GGA-PBE predicts that a neutral Si vacancy (next to 3 Mo, 5 Si and 2 W) in VWMo<sub>2</sub>Si<sub>8</sub> (vanadium tungsten molybdenum silicide) (I-4m2, tetragonal) (24-atom cell) has a density of states within about 0.4 eV of the Fermi level of 0.434 states/eV per atom.
HSE06@PBE predicts that a sheet of tetragonal BiOCl (P4/nmm) (2 layers) has an electron affinity of 4.54 eV.
PBE+D3(BJ) predicts that a 2D sheet of As<sub>2</sub>SSe<sub>2</sub> (Cm, monoclinic) (2 layers) (remark: doubtful) has an electron affinity of 4.26 eV.
PW91 gives ordered W<sub>0.5</sub>Mo<sub>0.5</sub>(010) surface (Cmmm, orthorhombic) (11.1 Å film) (remark: doubtful: it includes the strain energy of another functional's geometry) a surface energy of 2.95 J/m2.
GGA-PBE gives Cd3SSeTe (P3m1) a lattice constant a of 4.421 Å and a lattice constant c of 21.68 Å.
GGA-PBEsol predicts that a (110) slab of Ru<sub>2</sub>FePb intermetallic (Fm-3m, cubic) (6.6 Å film) has a density of states within about 0.2 eV of the Fermi level of 1.198 states/eV per atom, a spin polarisation near the Fermi level of 6.36 % and a largest spin moment on one atom of 3.013 μB.
rSCAN gives elemental silicon-II(110) surface (21.9 Å film) a density of states within about 0.2 eV of the Fermi level of 0.359 states/eV per atom.
HSE gives marcasite-type ruthenium diantimonide a calculated widest gap near the Fermi level of 0.501 eV and a calculated gap between filled and empty levels of 0.501 eV. As measured, it has a band gap of 0.3 eV (powder, 300 K, thermal activation of conductivity).
r²SCAN+rVV10 predicts that a 2D sheet of ZrTiSnSe<sub>6</sub> (zirconium titanium tin selenide) (Cm, monoclinic) (2 layers) has a cleavage energy of 0.30 J/m2.
MACE-MPA-0 (machine-learned potential) predicts that Mo2S3Se (Pmn21) (remark: doubtful: it includes the strain energy of another functional's geometry) has a formation energy of -0.79 eV/atom.
GGA-PBE predicts that the (101) surface of HfNbO4 (P4/mmm) (8.7 Å film) has a work function of 3.92 eV.
r²SCAN gives barium diazenide(010) surface (C2/c, monoclinic) (4.4 Å film) a surface energy of 0.73 J/m2.
GGA-PBEsol predicts that a neutral Ba vacancy in Ba<sub>2</sub>NbTiO<sub>6</sub> (barium niobium titanium oxide) (P4/mmm, tetragonal) (30-atom cell) has a density of states within about 0.4 eV of the Fermi level of 0.113 states/eV per atom.
rVV10 gives a 2D sheet of 1T-platinum(IV) selenide (1 layer) a cleavage energy of 0.51 J/m2.
PW91 predicts that ordered Sn<sub>0.25</sub>Si<sub>0.25</sub>Ge<sub>0.5</sub> (P-4m2, tetragonal) has a volume of 25.6 Å³/atom.
DFT-LDA predicts that gallium(III) phosphide(110) surface (15.6 Å film) has an ionization energy of 5.40 eV. Measurements on it find an ionisation energy of 6.01 eV ((110) face).
WC predicts that the (11-20) surface of TiNb3C2N2 (P-6m2) (4.6 Å film) has a work function of 3.52 eV.
HSE predicts that Ge<sub>2</sub>Sc<sub>2</sub>SeTe<sub>4</sub>(010) surface (Cm, monoclinic) (11.5 Å film) has a calculated smallest direct gap of 1.887 eV.
GGA-PBE predicts that Cl substituting for Se (6-fold site) in a sheet of LiSbSe2 (1 in 16) (remark: doubtful: it includes the strain energy of another functional's geometry) has a substitution energy of -0.66 eV.
DFT-LDA predicts that a slab model of the (010) surface of FeNiB<sub>2</sub> (iron nickel boride) (about 9 Å thick (on the ordered crystal's own axes), with Pd for the outermost Fe) has a calculated band gap of 0.00 eV.
DFT-LDA predicts that the (100) surface of LiFeP (P4/nmm) (7.3 Å film) (remark: doubtful) has a density of states within about 0.2 eV of the Fermi level of 0.835 states/eV per atom.
PBE+D3(BJ) predicts that a 2D sheet of 3R-molybdenum(IV) sulfide (R3m, rhombohedral) (1 layer) has a mean distance to the nearest neighbour of 2.402 Å, a height between the outermost atoms of 3.135 Å and a lattice constant a of 3.152 Å.
GGA-PBE gives a F atom occupying an O lattice site (site 1 of 4) in ordered Zr<sub>0.25</sub>Ti<sub>0.75</sub>O<sub>2</sub> (P2/m, monoclinic) (1 in 16) a lattice constant a of 4.731 Å, a lattice constant b of 3.062 Å, a lattice constant c of 9.478 Å, a mean distance from the doped site to its 3 nearest neighbours of 2.203 Å and a change in volume per atom of 1.557 %.
GGA-PBE predicts that NaLiGaH2 (I4mm) has a volume of 13.0 Å³/atom.
PBE+D3(BJ) gives a 2D sheet of antimony(III) sulfide (R-3m, rhombohedral) (3 layers) an electron affinity of 5.13 eV.
WC gives a neutral N vacancy (next to 3 Ga and 1 In) in ordered In<sub>0.2</sub>Ga<sub>0.4</sub>Al<sub>0.4</sub>N (Cm, monoclinic) (30-atom cell) a largest spin moment on one atom of 0.073 μB.
r²SCAN predicts that Ca<sub>2</sub>TiSnO<sub>6</sub> (calcium titanium tin oxide) (P4/mmm, tetragonal) has a formation energy of -2.88 eV/atom.
GGA-PBE gives a (001) slab of MgSb<sub>2</sub> (magnesium antimonide) (P2<sub>1</sub>/m, monoclinic) (8.4 Å film) a density of states within about 0.2 eV of the Fermi level of 0.386 states/eV per atom.
GGA-PBEsol gives SnSe2 (Fdd2) a lattice constant a of 8.206 Å, a lattice constant b of 8.233 Å, a lattice constant c of 10.75 Å, a density of 5.059 g/cm³, a mean distance to the nearest neighbour of 2.552 Å and a mean distance from Se to its 2 nearest neighbours of 2.552 Å. As measured, SnSe2 (trigonal, P-3m1) has a density of 6.01 g/cm³.
HSE predicts that a sheet of Si3AsP2 has a calculated band gap of 2.34 eV.
GFN1-xTB (tight binding) predicts that Al<sub>2</sub>As<sub>3</sub>Ga<sub>4</sub>P<sub>3</sub> (Cm, monoclinic) has a longitudinal speed of sound in a polycrystal of 5.076 km/s, a transverse speed of sound in a polycrystal of 2.855 km/s and an elastic Debye temperature of 334.8 K.
GGA-PBEsol predicts that Ta2NbSi6 (C222) has a density of states within about 0.2 eV of the Fermi level of 0.373 states/eV per atom.